Simulation summary

Ge1 O7 Zn6 (C2/m) by MACE-MPA-0 (machine-learned potential) → average volume per atom 10.7 Å³/atom
AlGa (P4/mmm), at 6 GPa by rVV10 → average volume per atom 16.2 Å³/atom
Mo1 S1 Se1 (P$\bar{6}$m2) by LDA → average volume per atom 18.2 Å³/atom
As5 Ga2 In4 P1 (P3m1), at 1.5 GPa by MACE-MPA-0 (machine-learned potential) → average volume per atom 26.5 Å³/atom
18H-SiC (P3m1) by Tersoff (force field) → average volume per atom 9.8 Å³/atom; vs lab value: SiC (R3m): volume = 10.35 Å³/atom (diffraction)
Fe21 In2 P6 (Fm$\bar{3}$m) by PBE → average volume per atom 12.3 Å³/atom
NiAs-type BaO, biaxial ε$_∥$ = +0.5%, (0001) plane by PBE+SOC → average volume per atom 21.1 Å³/atom
As1 Au1 Te2 (P3m1) by PBE → average volume per atom 32.9 Å³/atom
B1 O4 V1 (I$\bar{4}$) by PBE → average volume per atom 15.4 Å³/atom
LaB6 (Pm-3m) by WC → average volume per atom 10.1 Å³/atom; vs lab value: volume = 10.26 Å³/atom (diffraction)
hcp Sc by PBE → average volume per atom 24.6 Å³/atom; vs lab value: volume = 24.81 Å³/atom (diffraction)
LaYO3 (P3m1), +1.2% biaxial strain in the (0001) plane by PET-OMat-S (machine-learned potential) → average volume per atom 15.4 Å³/atom
Hf3 Si8 Ta5 (Pm) by PET-MAD-S 1.6 (machine-learned potential) → average volume per atom 15.6 Å³/atom
Ga1 In1 O6 Y2 (P$\bar{6}$m2) by LDA → average volume per atom 12.9 Å³/atom
BPO4 (P21), at 15 GPa by PET-OMat-S+D3(BJ) (machine-learned potential) → average volume per atom 9.1 Å³/atom; vs lab value: BPO4 (P3121) at ambient pressure: volume = 9.48 Å³/atom (diffraction)
MgHfZr2 (Pmm2), at 4 GPa by PBEsol → average volume per atom 20.9 Å³/atom